Task: estimate the DFT-PBEsol result for monoclinic ordered In<sub>0.5</sub>Ga<sub>0.5</sub>N in Cm.
Answer: calculated minimum direct energy gap 0.457 eV
As measured, In0.5Ga0.5N (alloy, wurtzite, P63mc) has a band gap of 1.75 eV (film, 295 K, optical absorption).

Q: What does r2SCANh give for Al3AsSb2 in Imm2?
A: The calculated minimum direct energy gap is 1.998 eV.

Q: What does HSE03 give for trigonal ordered Mg<sub>0.25</sub>Zn<sub>0.75</sub>Se<sub>0.25</sub>Te<sub>0.75</sub> in P3m1 (at p = 3 GPa)?
A: The calculated minimum direct energy gap is 1.401 eV.

Task: estimate the GLLB-SC result for monoclinic ordered Sn<sub>0.75</sub>Ge<sub>0.25</sub>O<sub>2</sub> in C2/m (-2.4% [010] uniaxial strain, lateral dimensions fixed).
Answer: calculated minimum direct energy gap 3.343 eV

Task: estimate the r2SCAN+D3(BJ) result for H2TeO4 in P212121.
Answer: calculated minimum direct energy gap 2.351 eV

Task: estimate the HSEsol result for α-GaPO<sub>4</sub> in P3<sub>1</sub>21.
Answer: calculated minimum direct energy gap 6.849 eV
Experiment gives it a band gap of 7.1 eV.

Task: estimate the HSE06@PBE result for orthorhombic GeSi<sub>2</sub>O<sub>6</sub> in C222.
Answer: calculated minimum direct energy gap 6.711 eV

Q: What does PBE0@PBE give for GeSi3 in P3m1 (+1.2% biaxial strain in the (0001) plane)?
A: The calculated minimum direct energy gap is 1.573 eV.